formula; symmetry; system; theory; volume [Å³/atom]; experiment
hcp Cu; P63/mmc; -; DFT (LDA); 11.0; Cu (Fm-3m): volume = 11.81 Å³/atom (diffraction)
tetragonal La1 O2 Se1 Ti1; #123; -; MACE-MPA-0 (machine-learned potential); 16.1; -
orthorhombic Mo1 N2 W1; #25; biaxially strained by +1% in the (010) plane; PET-OMAD-S (machine-learned potential); 10.1; -
trigonal Pt4 S1 Se4 Te3; #156; biaxially strained by -0.75% in the (0001) plane; PBE+D3(BJ); 20.8; -
rhombohedral tin triphosphide (SnP3); #166; -; PET-OMat-S (machine-learned potential); 21.5; volume = 20.65 Å³/atom (diffraction)
trigonal In4 P1 Sb3; #156; biaxially strained by -1.6% in the (0001) plane; PET-OMAD-S (machine-learned potential); 31.4; -
ZrNbN2; Imma; -; DFT-PBEsol; 11.1; -
LaH3; Fm-3m; -; SCAN; 10.8; -
trigonal Cu1 Re1 S2 Se2; #156; -; rev-vdW-DF2; 18.1; -
tetragonal Ge1 Si7 W3 Zr1; #107; -; DFT-PBEsol; 14.2; -
monoclinic Lu1 O7 Si2 Y1; #5; -; DFT-r2SCAN; 12.8; -
zinc-blende gallium mononitride; -; -; DFT-PBEsol; 11.4; GaN (P63mc): volume = 11.52 Å³/atom (diffraction)